r²SCAN+D4 gives SiI3 (space group R-3) an average volume per atom of 42.5 Å³ per atom. Experiment gives it a volume of 40.90 Å³/atom (173 K, diffraction).
DFT (r2SCAN) gives CaMg2Au intermetallic (space group Pnma) an average volume per atom of 23.6 Å³ per atom.
DFT-PBEsol gives Li7PbSi2 (space group Cmmm) an average volume per atom of 15.5 Å³ per atom.
DFT (r2SCAN) predicts that Ti5ON4 (space group R-3m) has an average volume per atom of 9.6 Å³ per atom.
DFT (r2SCAN) gives the osmium beryllium silicide OsBeSi (space group P4/nmm) an average volume per atom of 11.6 Å³ per atom.
hybrid DFT (HSE06) gives the sodium platinum selenide NaPt2Se3 (space group P6_3mc) an average volume per atom of 23.2 Å³ per atom.
r²SCAN+rVV10 predicts that TaI2Cl2 (space group Immm) has an average volume per atom of 30.1 Å³ per atom.
DFT (r2SCAN) gives K3Ca2SbO6 (space group C2/m) an average volume per atom of 15.1 Å³ per atom.
r²SCAN+rVV10 gives CaBiO2Br (space group P21/m) an average volume per atom of 20.7 Å³ per atom.
hybrid DFT (HSE06) gives Na2TiO3 (space group C2/m) an average volume per atom of 11.2 Å³ per atom.
optB86b-vdW gives the strontium lanthanum nitride Sr2LaN2 (space group P-3m1) an average volume per atom of 24.4 Å³ per atom.
hybrid DFT (HSE06) predicts that Dion–Jacobson CsBiNb2O7 has an average volume per atom of 15.7 Å³ per atom.
DFT-PBEsol predicts that the lithium palladium hydride LiPdH2 (space group P4/mmm) has an average volume per atom of 7.7 Å³ per atom.
DFT-PBEsol predicts that BaMg2Ir2 intermetallic (space group P4/mmm) has an average volume per atom of 21.7 Å³ per atom.
hybrid DFT (HSE06) gives the lead tin nitride PbSn11N16 (space group P-4m2) an average volume per atom of 13.2 Å³ per atom.
r²SCAN+D4 gives LiAu(OH)2 (space group Pccm) an average volume per atom of 10.8 Å³ per atom.
r²SCAN+D4 gives the mercury molybdenum oxide HgMoO4 (space group Pmn2_1) an average volume per atom of 15.4 Å³ per atom. Measurements on HgMoO4 (C2/c) find a volume of 13.58 Å³/atom (diffraction).
DFT (r2SCAN) gives YNiAl3 (space group Pnma) an average volume per atom of 17.4 Å³ per atom.
r²SCANh predicts that the potassium nickel sulfide K2NiS2 (space group Ibam) has an average volume per atom of 25.7 Å³ per atom.
DFT (r2SCAN) gives the vanadium oxide V2O5 (space group P2_12_12_1) an average volume per atom of 13.3 Å³ per atom. In the lab, V2O5 (Pmmn) shows a volume of 12.80 Å³/atom (292 K, diffraction).
DFT (r2SCAN) gives K2Zr2Sn2O7 (space group P-3) an average volume per atom of 20.6 Å³ per atom.
optB86b-vdW predicts that demicheleite-(Br) (BiSBr) (space group Pnma) has an average volume per atom of 27.3 Å³ per atom. In the lab, it shows a volume of 26.00 Å³/atom (diffraction).
DFT (r2SCAN) gives LiGa2 intermetallic (space group P6_3/mmc) an average volume per atom of 17.0 Å³ per atom.
r²SCAN+D4 gives AgBiS2 (space group Fd-3m) an average volume per atom of 22.0 Å³ per atom. Measurements on AgBiS2 (P-3m1) find a volume of 22.79 Å³/atom (diffraction).